Within DFT (PBEsol), BVO4 (Cmmm) (at 15 GPa) is found to have an average volume per atom of 7.5 Å3/atom.
ordered GeSe0.2Te0.8 (No. 139) was studied in PET-OMAD-S (machine-learned potential), where its average volume per atom equals 24.9 Å3/atom.
ordered ZnS0.8Se0.2 (No. 71) was studied in MACE-MPA-0 (machine-learned potential), where its average volume per atom equals 17.1 Å3/atom.
Within PBE+D3(BJ), Sb2AsClI2 (No. 26) is found to have an average volume per atom of 30.9 Å3/atom.
Within DFT (PBEsol), ordered LiTa0.5Nb0.5O3 (No. 148) (ε_[11-20] = -1%, uniaxial) is found to have an average volume per atom of 10.5 Å3/atom.
Within DFT-LDA, zirconium tetrachloride (No. 13) (pressurized to 6 GPa) is found to have an average volume per atom of 20.8 Å3/atom. In the lab, ZrCl4 (P2/c) at ambient pressure shows a volume of 27.82 Å³/atom (diffraction).
Within SevenNet-l3i5 (machine-learned potential), TaSiC2 (No. 156) (ε_[0001] = -1.2%, uniaxial) is found to have an average volume per atom of 12.2 Å3/atom.
MoSeTe (No. 6) was studied in PBE+D3(BJ), where its average volume per atom equals 21.9 Å3/atom.
IrPt3Ge2Si2 (No. 6) was studied in r2SCAN meta-GGA, where its average volume per atom equals 15.5 Å3/atom.
Within MACE-MPA-0 (machine-learned potential), ordered NiGe0.5Si0.5 (No. 4) (biaxial ε∥ = +2.4%, (001) plane) is found to have an average volume per atom of 12.3 Å3/atom.
Within DFT (PBEsol), ordered Al0.75In0.25P (No. 215) (biaxial ε∥ = -0.5%, (001) plane) is found to have an average volume per atom of 21.5 Å3/atom.
LuGaO3 (No. 194) (biaxial ε∥ = +1%, (0001) plane) was studied in PET-OMAD-S (machine-learned potential), where its average volume per atom equals 12.0 Å3/atom.